crystal, space group, functional, average volume per atom [Å3/atom], experiment
Sn3O4, Pnma, r²SCAN, 20.6, -
Sn2PtCs2, Cmmm, r2SCAN+rVV10, 38.8, -
Pt2Cs3Ge2Br, Cmcm, r2SCAN+rVV10, 36.1, -
AgSr2BiS4, Cmmm, r²SCAN, 25.2, -
Pd2CsAs2, P4/mmm, r²SCAN, 25.9, -
PtCaSi3, I4mm, r²SCAN, 17.6, -
Sb2O3, Iba2, r2SCAN+rVV10, 16.3, Sb2O3 (Fd-3m): volume 17.10 Å³/atom (diffraction)
NbSb2, C2/m, vdW-DF3-opt2, 22.7, volume 22.35 Å³/atom (diffraction)
Lu2H2SeI2, Imm2, r2SCAN+D3, 21.3, -
Li2Te, P-43m, r²SCAN, 22.0, Li2Te (Fm-3m): volume 22.93 Å³/atom (diffraction)
LiAsP2O7, P21, GGA-PBEsol, 13.4, -
Lu7Y2Pd5Cu2, P4mm, r²SCAN, 21.5, -
CoLiCs2Br6, P-3m1, r2SCAN+rVV10, 29.5, -
Rb2Po2O5, P21/c, r²SCAN, 19.1, -
Li3NiNCl, P-6m2, r²SCAN, 22.1, -
scheelite YLiF4, -, r2SCAN+rVV10, 11.8, volume 11.93 Å³/atom (diffraction)
AuCo2NaO4, P-3m1, r2SCAN+U, 10.1, -
CaCsI3, P6_3/mmc, r2SCAN+rVV10, 44.9, -
GaMo2NbSc, P4/nmm, r²SCAN, 17.4, -
LiClO4, Pna21, r²SCAN, 12.0, "LiClO4 (Pnma): volume 11.91 Å³/atom (173 K, diffraction)"
Mg2Ag2In, R3m, GGA-PBEsol, 18.9, -
Zr3CuTe6, P2_1/m, r²SCAN, 30.4, -
SrCaCu2O4, P4/mmm, vdW-DF-cx, 12.3, -
InYLa2, P4/mmm, r²SCAN, 31.3, -